L21 MnPd<sub>2</sub>In by rMS-RPBEl → magnetization M 1.1 μB/atom
tetragonal zircon BiVO<sub>4</sub> in No. 141, +0.75% biaxial strain in the (001) plane by HSE06 hybrid DFT → mean atomic volume 14 Å³ per atom; vs experiment: unstrained BiVO4 (I41/amd): volume 14.63 Å³/atom (diffraction)